DFT (PBEsol) run on monoclinic Ga₂InScO₆ (No. 8) finished: formation energy = -2.2 eV/atom
DFT (PBEsol) run on elpasolite InAgCs₂Cl₆ finished: volume = 28 Å³/atom [expt.: volume = 28.68 Å³/atom (213 K, diffraction)]
DFT (PBEsol) run on tetragonal ordered Mg₀.₅Cd₀.₅Se (No. 122), (1 1 0) surface, 10.6 Å slab finished: electron affinity = 4.1 eV
DFT (PBE) run on tetragonal ordered Hf₂Al₀.₅Ga₀.₅ (No. 97) finished: volume = 20 Å³/atom
DFT (PBE) run on hexagonal Co₂NiSiGe (No. 187), (11-20) surface, 7.6 Å slab finished: surface energy = 1.6 J/m2
DFT (PBEsol) run on tetragonal AgCsO (No. 139) finished: volume = 26 Å³/atom [expt.: volume = 26.96 Å³/atom (diffraction)]
DFT (PBE) run on α-GeSe, 2D slab, 3 ML (remark: doubtful) finished: electron effective mass = 0.16 m_e
PET-OMat-S (machine-learned potential) run on orthorhombic ordered Zr₁.₅Ti₀.₅N (No. 38), Nᵢ[0] center, supercell size: 24 atoms, reference: pure elements finished: formation energy = -2.7 eV